| compound | space group | system | functional | remark | result | experiment |
|---|---|---|---|---|---|---|
| Mg₂AsI | R3m | (11-20) facet, slab thickness = 11.0 Å | HSE06@PBE | - | electron affinity 3.43 eV | - |
| PbSn4Se5 | I4/mmm | (100) surface, 8.6 Å film | r²SCAN | - | electron affinity 3.73 eV | - |
| ordered Ge₀.₅Si₂.₅N₄ | I-4 | neutral point defect V_Si (site 2 of 2), 28-atom simulation cell | r²SCAN | doubtful | largest spin moment on one atom 0.513 μB | - |
| Bi₂O₂Se | I4/mmm | - | GGA-PBE | - | formation energy -0.98 eV/atom | formation enthalpy -437.7 kJ/mol (298 K, temperature dependence of measured decomposition pressure) |
| defect stannite ZnIn₂Se₄ | - | (101) facet, slab thickness = 15.3 Å | PBE+D3 | - | electron affinity 4.80 eV | - |
| ordered Na₀.₅K₀.₅Cl | P4/mmm | - | MACE-MPA-0 (machine-learned potential) | - | elastic constant C44 7.51 GPa; Poisson's ratio (Hill average) 0.264; longitudinal speed of sound in a polycrystal 3.948 km/s; transverse speed of sound in a polycrystal 2.234 km/s; elastic Debye temperature 242.0 K | - |
| TiSnSe4 | P-3m1 | V substituting for Ti, under +1% of biaxial strain in the (0001) plane, 1 in 4 | PBE+D3(BJ) | - | density of states within about 0.4 eV of the Fermi level 0.354 states/eV per atom; spin polarisation near the Fermi level 38.02 %; net spin moment of the cell 1.359 μB; largest spin moment on one atom 1.389 μB | - |
| Cu₂Al₃ | P-3m1 | - | LDA | - | formation energy -0.21 eV/atom | - |
| InAlTe3 | Cm | sheet, 2 layers | PBE+D3(BJ) | - | mean distance to the nearest neighbour 2.752 Å; height between the outermost atoms 16.95 Å; mean spacing of the layers 10.09 Å | - |
| Cs3Rb2Ca2As3 | Imm2 | - | GGA-PBE | - | calculated band gap 0.18 eV | - |
| beta-FeB | Pnma | - | GGA-PBE | - | magnetic moment 0.58 μB/atom | saturation moment per atom 0.55 μB (beta-FeB type, 4 K, magnetometry) |
| W₆Mo | R-3 | - | EAM (force field) | - | bulk modulus 303 GPa | - |
| ordered Si₀.₇₅Ge₀.₂₅ | P-4m2 | - | GFN1-xTB (tight binding) | doubtful: the gap is so narrow that the bands may be crossed or inverted | calculated band gap 0.14 eV | - |
| TiNbO4 | Cmmm | (010) surface, 6.8 Å film | GGA-PBEsol | - | work function 4.19 eV | - |
| PdNiAg₂ | Pmmm | - | GGA-PBE | without LO-TO splitting | highest zone-center phonon 199 cm-1 | - |
| MAX-phase Nb₂GaC | - | point defect B_C, substituted fraction x = 1/8 | GGA-PBE | - | substitution energy 0.26 eV | - |
| InGaO₃ | R-3 | - | GGA-PBE | doubtful: it includes the strain energy of another functional's geometry | formation energy -1.60 eV/atom | - |
| PtS₂ | P-3m1 | two-dimensional crystal, 4L | r2SCAN+rVV10 | - | calculated band gap 0.52 eV | PtS2 (1T layered, P-3m1): band gap 1.03 eV (few layers, film, 3.8 nm, 77 K, STS) |
| Li₈S₃O | Pm-3m | - | HSE06@PBE | - | calculated band gap 4.06 eV | - |
| WTe₂ | - | neutral point defect W_Te in a sheet, 36-atom simulation cell | GGA-PBE | - | work function 3.88 eV | - |
| NiAg | P4/mmm | - | PW91 | - | largest spin moment on one atom 0.325 μB | - |
| SnSSe | Cm | two-dimensional crystal, 1-layer | PBE+D3(BJ) | doubtful | ionization potential 6.01 eV | - |
| Pb₄GeSeTe₄ | R3m | (11-20) facet, slab thickness = 8.8 Å | PET-OMat-S (machine-learned potential) | - | surface energy 0.16 J/m2 | - |
| GaSe | - | neutral point defect Ga_Se in a sheet, 36-atom simulation cell | GGA-PBEsol | - | net spin moment of the cell 1 μB; largest spin moment on one atom 0.121 μB | - |
| WPtNi | Imm2 | (010) facet, slab thickness = 9.4 Å | GGA-PBE | doubtful: it includes the strain energy of another functional's geometry | surface energy 2.96 J/m2 | - |
| GaAlO₃ | R3c | (11-20) facet, slab thickness = 4.9 Å | GGA-PBEsol | - | electron affinity 4.78 eV | - |
| BaAl₄ | I4/mmm | (100) facet, slab thickness = 11.3 Å | MACE-MPA-0 (machine-learned potential) | - | surface energy 0.73 J/m2 | - |
| ordered Ga₀.₅Al₀.₅Sb | R3m | neutral point defect Ga_Sb (next to 3 Al and 1 Ga), 28-atom simulation cell | GGA-PBE | - | mean outward shift of the defect site's first shell of neighbours -0.152 Å; largest shift of a host atom 0.214 Å | - |
| Ga2AlInO6 | Cm | - | SevenNet-l3i5 (machine-learned potential) | - | shear modulus (Hill average) 60.85 GPa; Young's modulus (Hill average) 160.3 GPa; highest zone-centre vibration of the computed cell 710.1 cm⁻¹; energy of mixing from GaAlO3 and GaInO3 in the Cm structure -18.05 meV/atom; Poisson's ratio (Hill average) 0.317; longitudinal speed of sound in a polycrystal 6.478 km/s | - |
| ordered W₀.₅Mo₀.₅SSe | P3m1 | point defect P_S (site 1 of 4), substituted fraction x = 1/12 | r2SCAN+D3(BJ) | - | lattice constant a 3.240 Å; lattice constant c 25.23 Å; mean distance from the doped site to its 3 nearest neighbours 2.395 Å; change in volume per atom -0.376 % | - |
| MoP₂ | Cmc2₁ | (010) facet, slab thickness = 11.2 Å | PET-MAD-S 1.6 (machine-learned potential) | - | surface energy 1.37 J/m2 | - |
| HfZrO4 | Cmmm | (100) surface, 10.4 Å film | GGA-PBE | - | mean distance to the nearest neighbour 2.035 Å; distance between the film's outermost nuclei 9.496 Å; shortest distance between two atoms 1.979 Å | - |